GaAlAs2 (No. 156); PET-OMAD-S+D3(BJ) (machine-learned potential); V/N: 22 Å^3/atom
Ag3Au3Pb2 (No. 160); DFT-PBEsol; theoretical density: 14.16 g/cm^3; mean NN distance: 2.919 Å; lattice parameter along the a axis: 4.798 Å; length of lattice vector c: 23.46 Å; mean Pb-site bond distance (CN = 8): 2.936 Å
Ga2PCl (No. 166); PET-OMAD-S (machine-learned potential); E_form: -0.3 eV per atom
Al2B2N3P (No. 187); PBE+D3(BJ); V/N: 13 Å^3/atom
Er3AlN (No. 221); DFT-PBEsol; lattice parameter along the a axis: 4.720 Å; theoretical density: 8.572 g/cm^3; mean NN distance: 2.555 Å; vs experiment: a = 4.698 Å (X-ray powder diffraction)
HgS2 (No. 205); DFT-PBEsol (remark: doubtful: the cell is unstable against strain in DFT); bulk modulus B: 81 GPa
fcc titanium; MEAM (force field); V/N: 18 Å^3/atom; vs experiment: Ti (P63/mmc): volume = 17.64 Å³/atom (diffraction)
Mo6C5 (C2/m); PET-OMAD-S (machine-learned potential); V/N: 11 Å^3/atom
ScIn3B3 (R3m); DFT-PBEsol; E_form: 0.5 eV per atom
Cs2NiAs2 (No. 63); DFT-PBE; maximum site-projected spin moment: 0.000 μ_B
Sc3NiC4 (No. 71); DFT (LDA); V/N: 11 Å^3/atom
NaLiAg2Te2 (No. 164); PET-OMat-S (machine-learned potential); elastic stiffness coefficient c11: 55.33 GPa; elastic stiffness coefficient c12: 38.55 GPa; elastic stiffness coefficient c13: 11.88 GPa; elastic stiffness coefficient c33: 34.12 GPa; elastic stiffness coefficient c44: 1.42 GPa
BaMo6S8 (R-3), +1.6% biaxial strain in the (0001) plane; DFT-PBEsol; strain component in the direction normal to (0001): -0.502 %
silicon carbide (SiC) (No. 186), ε_biax = +0.5% in the (0001) plane; DFT-PBEsol; V/N: 10 Å^3/atom; vs experiment: unstrained SiC (R3m): volume = 10.36 Å³/atom (diffraction)
hafnium germanate (HfGeO4) (No. 14); DFT-PBE; static relative permittivity: 28
Li4NbO4 (I4/m), +2% biaxial strain in the (001) plane; DFT-PBEsol; strain component in the direction normal to (001): -1.552 %